Comparing methods with experiment: C12

CaMg2 (P63/mmc)
- calculated, PET-OMat-S (machine-learned potential): 22.62 GPa
- calculated, DFT-r2SCAN: 17.7 GPa
- lab: 15.9 GPa (hexagonal, single crystal, 298 K, adiabatic)

gray antimony (Sb)
- calculated, PBE0: 30.1 GPa
- calculated, vdW-DF-cx: 24.3 GPa
- calculated, BEEF-vdW: 21.8 GPa
- calculated, DFT-r2SCAN: 25.2 GPa
- calculated, DFT (LDA): 27 GPa
- calculated, MS2: 26.2 GPa
- calculated, revPBE: 21.9 GPa
- calculated, DFT-PBEsol: 27.59 GPa
- lab: 34.5 GPa (single crystal, 295 K)
- lab: 30.9 GPa (single crystal, 298 K)
- lab: 32.2 GPa (α-As type)

zircon-type LuPO4 (I41/amd)
- calculated, LAK: 34.6 GPa
- calculated, DFT-PBEsol: 32.76 GPa
- calculated, r2SCAN+rVV10: 35.2 GPa
- calculated, DFT-HSE06: 30.5 GPa
- calculated, DFT-r2SCAN: 33.3 GPa
- calculated, DFT (LDA): 40.3 GPa
- calculated, DFT-PBE: 28.3 GPa
- calculated, PBE0: 30.5 GPa
- lab: 36 GPa (Brillouin scattering)

GaSe (P-6m2)
- calculated, PET-OMAD-S+D3(BJ) (machine-learned potential): 30.82 GPa
- calculated, r2SCAN+rVV10: 28 GPa
- calculated, r2SCAN+rVV10 and r2SCAN: 28.1 GPa
- calculated, PET-MAD-S 1.6+D3(BJ) (machine-learned potential): 27 GPa
- calculated, PBE+D3(BJ): 25.01 GPa
- calculated, DFT (LDA): 29.15 GPa
- lab: 27.5 GPa (ε, single crystal, Brillouin scattering)